DFT results

We ran DFT-LDA on trigonal TaSi7C4Ge4 in P3m1, no. 156 (remark: doubtful: it includes the strain energy of another functional's geometry) and found that its heat of formation is 0.18 eV atom⁻¹.
When orthorhombic Al4P2AsSb in Pmm2, no. 25 is calculated with PET-OMat-S (machine-learned potential), the K0 is 68 GPa.
When rhombohedral ZnMgO2 in R-3m, no. 166 is calculated with DFT-LDA (remark: doubtful: it includes the strain energy of another functional's geometry), the relative total energy (C2/m phase taken as zero) is 4.57 meV per atom.
We ran r2SCAN+SOC on LuTe in P63/mmc (remark: doubtful: it includes the strain energy of another functional's geometry) and found that its energy relative to the rock-salt phase is -42.54 meV per atom.
We ran PBE+D3(BJ) on trigonal Pt2TiSe6 in P-3m1, no. 164 and found that its cell volume per atom is 20.5 Å3/atom.
When AlInGa2O6 in P-3m1 is calculated with r2SCAN meta-GGA (remark: without LO-TO splitting), the maximum zone-center phonon frequency (no LO-TO splitting) is 704 cm^-1.
When trigonal MoWS4 in P-3m1, no. 164 is calculated with r2SCAN+D3(BJ)+SOC, the computed Eg is 0.94 eV. As measured, MoWS4 (alloy, P63/mmc) has a band gap of 1.4 eV (photoluminescence at ambient conditions).
When YSc2InN4 in I-4m2 (-3% uniaxial strain along [110]) is calculated with PET-OMat-S (machine-learned potential), the cell volume per atom is 12.5 Å3/atom.
When orthorhombic Sn2Zn3Pt3 in Pmm2, no. 25 (under uniaxial strain of -1% in the [100] direction) is calculated with MACE-MPA-0 (machine-learned potential), the E(ε) − E(0) is 0.175 meV per atom and the uniaxial stress σ (positive in tension) is -0.315 GPa.
We ran DFT (PBEsol) on ZrFe2 in Fd-3m (on the lattice of ZrV2) and found that its density of electronic states g(E) within roughly 0.2 eV on either side of the Fermi level is 0.707 states/eV per atom, its spin polarisation near the Fermi level is -5.91 % and its largest local magnetic moment (spin contribution) is 2.122 μ_B. Measurements on ZrFe2 (Fd-3m) find an ordered moment of 2.11 μB (for Fe, leaving out a diffuse negative magnetisation, at 4.2 K, by polarised neutron diffraction, on a single crystal).
When half-Heusler CoNbSb is calculated with DFT (PBEsol), the cell volume per atom is 17.1 Å3/atom.
When trigonal CrMo2TaN4 in P3m1, no. 156 is calculated with DFT-LDA (remark: doubtful), the cell volume per atom is 9.5 Å3/atom.
When trigonal SnTaZrSe6 in P3m1, no. 156 (under uniaxial strain of -0.5% in the [11-20] direction) is calculated with r2SCAN+D3(BJ), the unit-cell edge length a is 3.701 Å, the unit cell dimension c is 18.63 Å, the density is 6.520 g cm⁻³, the average nearest-neighbor distance ⟨dNN⟩ is 2.659 Å, the distance from tantalum to the closest atom in its first coordination shell is 2.632 Å and the distance from Ta to its farthest first-shell neighbor is 2.636 Å.
We ran PBE+U on tetragonal TiZr2SiO8 in I-4, no. 82 and found that its CBM effective mass is 2.83 mₑ.
When LiNb2O5 in Cmcm is calculated with r2SCAN meta-GGA (remark: doubtful: it includes the strain energy of another functional's geometry), the heat of formation is -2.63 eV atom⁻¹.
When zincblende gallium arsenide in F-43m, no. 216 ((001) plane strained biaxially by +0.75%) is calculated with DFT (PBE) (remark: doubtful: the gap is so narrow that the bands may be crossed or inverted), the computed minimum direct energy gap is 0.040 eV. In experiments on unstrained GaAs (F-43m), the band gap is 1.4 eV (300 K).